| Formula | Space group | Theory | Result | measured |
|---|---|---|---|---|
| VRhSb | Pnma | r2SCAN | largest atomic moment 2.31 μB; magnetisation 0.00 T; lead of parallel spins over the best other order -166.7 meV per magnetic atom | - |
| tungsten (W) | - | r2SCAN | volume 15.9 Å³ per atom | volume = 15.85 Å³/atom (diffraction) |
| rhombohedral Pd12Mg4Pr3Ca3 | R3m | r2SCAN | volume 20.7 Å³ per atom | - |
| cubic SrF2 | Fm-3m | r²SCAN+U | theoretical least direct gap 7.70 eV | - |